DFT results

* rutile germanium(IV) oxide (No. 136): GGA-PBE VRH shear modulus G 122.2 GPa, polycrystalline Young's modulus (Hill) 305.0 GPa, c11 256.4 GPa, c12 140.1 GPa, c13 151.7 GPa [expt.: shear modulus 150 GPa (tetragonal), Young's modulus 378 GPa (tetragonal), C11 337.2 GPa (rutile structure, 298 K), C12 188.2 GPa (rutile structure, 298 K), C13 187.4 GPa (single crystal, ultrasonics)]
* MgZn2O3 (P3m1), at 4 GPa: r²SCAN directional harmonic mean hole mass ⟨1/mh*⟩⁻¹ 0.746 mₑ
* Al4TeSe2S, sheet, +2% uniaxial strain in its plane, at right angles to a shortest lattice vector: PBE0@PBE (remark: doubtful) EA 3.26 eV
* AlInN3Y (No. 44): PET-MAD-S 1.6 (machine-learned potential) cell volume per atom 11.9 Å^3/atom